| compound | space group | system | functional | result | lab value |
|---|---|---|---|---|---|
| TiZr$_3$N$_4$ | Pm$\bar{3}$m | - | LDA | heat of formation -2.1 eV atom⁻¹ | - |
| zincblende BP | - | - | SevenNet-l3i5 (machine-learned potential) | heat of formation -0.4 eV atom⁻¹ | formation enthalpy -115 kJ/mol (give or take 0.024, from β-rhombohedral boron and white phosphorus, at 298 K, by fluorine combustion calorimetry) |
| Ti2TaC2N | P-3m1 | - | LDA | D(E) averaged from about 0.2 eV below to about 0.2 eV above E$_F$ 0.336 states/eV per atom | - |
| V | Im$\bar{3}$m | under 16 GPa pressure | PBEsol | electron MFP at 300 K 1.920 nm | - |